formula & space group & system & theory & calculated band-gap energy [eV] & expt. \\
\hline
GeSe2 & I4/mcm & on the lattice of PbSe2 & HSE06 & 0.00 & unstrained GeSe2 (amorphous): optical gap 2.1 eV (298 K) \\
wurtzite silicon carbide & - & +1.5% shear deformation between [1-100] and [0001] & HSE06 & 3.22 & unstrained SiC (2H, P63mc): band gap 3.3 eV (indirect) \\
Zr$_3$C$_2$N & P-3m1, no. 164 & - & HSE06 & 0.00 & - \\
VGa & Cmcm, no. 63 & - & HSE12 & 0.00 & VGa (phase not stated): band gap 0 eV (a metal, no gap) \\
TlInS & Cmcm, no. 63 & biaxial ε$_∥$ = -2.4%, (001) plane & MVS & 0.00 & - \\
AgBr$_3$ & R-3m, no. 166 & - & HSE06 & 1.55 & - \\
ordered Cd$_{0.75}$Zn$_{0.25}$S$_{0.75}$Te$_{0.25}$ & Pm, no. 6 & biaxial ε$_∥$ = -0.5%, (010) plane & HSE06 & 1.75 & - \\
CdI2-type germanium diiodide & P-3m1, no. 164 & biaxial ε$_∥$ = -0.75%, (0001) plane & HISS & 2.87 & unstrained GeI2 (P-3m1): band gap 2.59 eV (optical measurement) \\
RbCdTlCl$_6$ & P312, no. 149 & - & PBEsol & 2.42 & - \\
Y$_2$CBr$_2$ & R-3m, no. 166 & +2.4% shear deformation between [11-20] and [0001] & DD-RSH-CAM & 1.87 & - \\
Au3InSb2 & I4/mmm & - & r2SCAN+rVV10 & 0.00 & - \\
Cs2KMoBrF5 & I4mm & -3% biaxial strain in the (001) plane & r2SCAN & 2.64 & - \\